GGA-PBE run on TaNbS2Se2, atomically thin sheet finished: WF = 5.0 eV
GGA-PBEsol run on Zn3HgS4 in P3m1 finished: electron effective mass m* = 0.13 m0
GGA-PBE run on bismuth antimonate in Cmmm, uniaxial strain ∥ [010]: +0.8% finished: static εr = 25 [observed: unstrained BiSbO4 (C2/c): static permittivity = 20.1 (powder, dielectric measurement at 1 MHz)]
LDA run on BaAlSiH in P3m1 finished: minimum optical phonon frequency ω_min at the Γ point (imaginary modes negative) = 148.9 cm^-1
r²SCAN run on Ti4NbN5 in I4/m, -1.5% biaxial strain in the (001) plane finished: E_strained − E_unstrained = 10.51 meV per atom, mean biaxial stress (tension positive) = -11.61 GPa
GGA-PBE run on Mn6IrFeN2 in Fm-3m, -2.4% biaxial strain in the (001) plane (remark: doubtful) finished: net magnetization = 0.4 μB/atom
GGA-PBEsol run on Ni3Sb2PCl in C2 finished: average volume per atom = 17 Å³ per atom
GGA-PBE run on ScAgO3 in P63cm, lattice fixed to that of YAgO3 finished: average nearest-neighbor distance ⟨dNN⟩ = 2.099 Å, average of the 7 shortest interatomic distances from the Sc site = 2.318 Å
r²SCAN run on cubic LAO in Pm-3m, (111)-plane biaxial strain: +1% finished: electron effective mass m* = 0.57 m0
BLYP run on ordered W0.2Mo0.8C in Amm2, (001)-plane biaxial strain: +1.6% finished: DOS within ~0.2 eV of EF = 0.208 states/eV per atom
GGA-PBEsol run on TaVO5 in P2/m, at 10 GPa finished: average volume per atom = 11 Å³ per atom [observed: TaVO5 (Pnma) at ambient pressure: volume = 16.19 Å³/atom (diffraction)]
r²SCAN run on TiPtAl2 in Fm-3m, lattice fixed to that of TiNiAl2 finished: bulk modulus B = 205 GPa
HSE run on BaS2 in C2/c, +2.25% shear strain between [100] and [010] finished: theoretical band gap Eg = 2.5 eV [observed: BaS2 (C2/c): optical gap = 2.7 eV (give or take 0.1, taken as an indirect gap, at room temperature, from a Tauc plot of transmittance, on a polycrystalline film)]
PBE+D3 run on ordered AlSe0.75S0.25 in P3m1 finished: average volume per atom = 24 Å³ per atom
RPBE run on tin disulfide in I4/m finished: theoretical Eg (direct) = 0.215 eV [observed: SnS2 (CdI2 type, P-3m1): smallest direct gap = 2.88 eV (single crystal, forbidden direct transitions, optical absorption)]
HSE06@PBE run on In3GaSe2S2 in P3m1, (0001) in-plane biaxial strain of -4.5%, no out-of-plane cell relaxation finished: theoretical Eg (direct) = 1.971 eV